Pb2HfTiO6 [P4mm], +1% biaxial strain in the (001) plane by SCAN -> hole effective mass mh* harmonically averaged over directions 0.554 mₑ, strain energy Es 2.028 meV per atom, average in-plane stress (tensile positive) 2.560 GPa
IrRu [P-6m2, no. 187] by SevenNet-l3i5 (machine-learned potential) -> average volume per atom 14.3 Å³ per atom
RhCu [Cmmm], at 6 GPa by r2SCAN -> lattice constant a 2.672 Å, unit-cell parameter b 4.421 Å, unit cell dimension c 4.298 Å, mass density 10.89 g/cc, mean NN distance 2.530 Å, minimum first-shell distance around Cu 2.530 Å
alpha-cristobalite O2Si [P41212, no. 92] by PBE -> heat of formation -2.80 eV/atom; vs measured: formation enthalpy = -216.9 kcal/mol, or -3.135 eV/atom (α-cristobalite, 298 K)
AlBi2O6Ru [R-3, no. 148] by vdW-DF-C09 (remark: doubtful: it includes the strain energy of another functional's geometry) -> heat of formation -1.72 eV/atom
3R-WS2 [R3m], +1% uniaxial strain along [0001] by GFN1-xTB (tight binding) -> average volume per atom 17.1 Å³ per atom; vs measured: unstrained WS2 (R3m): volume = 17.74 Å³/atom (diffraction)
MoTaW6 [P2/m, no. 10], biaxial ε∥ = +1%, (001) plane by PBE -> DOS near EF (about ±0.2 eV) 0.426 states/eV per atom, strain energy Es 4.684 meV per atom, average in-plane stress (tensile positive) 4.676 GPa
CNTiZr [P4/mmm, no. 123], uniaxial [100] strain of +3% by PBEsol (remark: without LO-TO splitting) -> highest optical phonon frequency at Γ 596 cm-1
KTe2Se6 [R-3m] by r2SCAN -> average volume per atom 34.8 Å³ per atom
Se4SnW [P-6m2, no. 187], biaxial ε∥ = -2.4%, (0001) plane by rev-vdW-DF2 -> lattice strain perpendicular to the (0001) planes 3.742 %
B3Cr2W [Amm2, no. 38], biaxial ε∥ = +1%, (001) plane by PBEsol -> DOS near EF (about ±0.4 eV) 0.656 states/eV per atom, strain energy Es 3.368 meV per atom, average in-plane stress (tensile positive) 6.064 GPa
Ag3In4 [I4/mmm, no. 139], biaxial ε∥ = -3%, (001) plane by PET-OMat-S (machine-learned potential) -> average volume per atom 21.5 Å³ per atom